HSE06+D3 predicts that α-manganese sulfide [Fm$\bar{3}$m] (remark: D3 may have made this false) has a spin magnetic moment of Mn of 4.37 μ_B. Experiment gives it an ordered moment of 5 μB (α, for Mn, low temperature, neutron diffraction).
r2SCAN+rVV10 with independent particles and G0W0's gap gives rock-salt potassium chloride (cell and ions relaxed in r2SCAN+rVV10) an electronic contribution to the dielectric constant of 2.19. As measured, it has an electronic permittivity of 2.1 (table mostly at 300 K).
vdW-DF2 predicts that α-calcium tetraborate has an average volume per atom of 10 A^3/atom.
HSE06+D3 predicts that paraelectric SbSI [Pnma] has a computed minimum vertical gap between the valence and conduction bands of 2.32 eV. When SbSI (Pnma) is measured, the smallest direct gap is 1.88 eV (paraelectric, along c, 298 K, E parallel to c, absorption edge).
LAK gives CsCl-type CsI [Pm-3m] (on the r2SCAN+rVV10 structure) a computed electronic band gap of 4.5 eV. Experiment gives CsI (Pm-3m) a band gap of 6.14 eV (at 9 K, by three-photon spectroscopy, on a single crystal).
vdW-DF2 predicts that CaCu5-type lanthanum pentanickel has an average volume per atom of 16 A^3/atom. When it is measured, the volume is 14.42 Å³/atom (diffraction).
RPBE gives LiN3 [C2/m] a K$_0$ of 29 GPa. Experiment gives LiN3 (C2/m) a bulk modulus of 19.1 GPa (equation of state).
DFT-r2SCAN predicts that RhGa3 [P42/mnm] has a heat of formation of -0.4 eV per atom. In experiments on it, the formation enthalpy is -179 kJ/mol (by direct synthesis calorimetry).